Calculated properties

Cu4 Zn1 [I4/m] by rSCAN => electronic density of states near the Fermi level (within about 0.2 eV) 0.277 states/eV per atom
ordered Ge0.5Si0.5O2 [Pmmm] by PBE => unit-cell parameter a 2.799 Å, b lattice parameter 6.166 Å, unit-cell edge length c 6.183 Å, density ρ 5.126 g/cm3, average nearest-neighbour interatomic distance 1.831 Å, average nearest-neighbor distance around Ge (CN = 6) 1.881 Å
(100)-oriented Mo2 Ta2 W1 surface [C2/m], 19.6 Å film by PBE => average nearest-neighbour interatomic distance 2.697 Å, slab thickness between the outermost nuclei 17.97 Å, separation of the closest pair of atoms 2.559 Å
Pt3 S4 Se2, two-dimensional crystal by MS2 => conduction band minimum below the vacuum level 4.4 eV
hP12-WB2, point defect Mo_W, 1 in 16 by PBEsol => electronic density of states near the Fermi level (within about 0.4 eV) 0.276 states/eV per atom
thortveitite (Sc2Si2O7) [C2/m], (110) face, 15.4 Å film by PBE => ionization potential 7.1 eV
Cu2 Ge2 La1 [I4/mmm] by LDA => electronic density of states near the Fermi level (within about 0.4 eV) 0.254 states/eV per atom
ordered Mg0.75Cd0.25S [R3m], point defect Cu_Cd, under -1.5% of biaxial strain in the (111) plane, 1 in 4 by HSE06 => calculated largest gap near E_F 2.561 eV, largest atomic spin magnetic moment 0.535 μB
Pt1 S1 Te1 [P-3m1], point defect S_Pt^0 (next to 6 S), 24-atom cell, from the pure elements by PBE+D3(BJ) => defect formation enthalpy ΔH_f 1.6 eV
2H-WSe2, point defect Se_W^0, 24-atom cell, W-rich by PBE+D3(BJ) => defect formation enthalpy ΔH_f 5.6 eV
Ti2PtNiGe2 [R3m] by BLYP => harmonic average of the effective mass of holes over crystal directions 1.014 m_0
(001)-oriented cristobalite-type GeO2 surface [P41212], 7.2 Å film by HSE06@PBE => calculated band gap E_g 4.2 eV [experiment: bulk GeO2 (rutile, P42/mnm): band gap 4.68 eV (10 K, optical absorption)]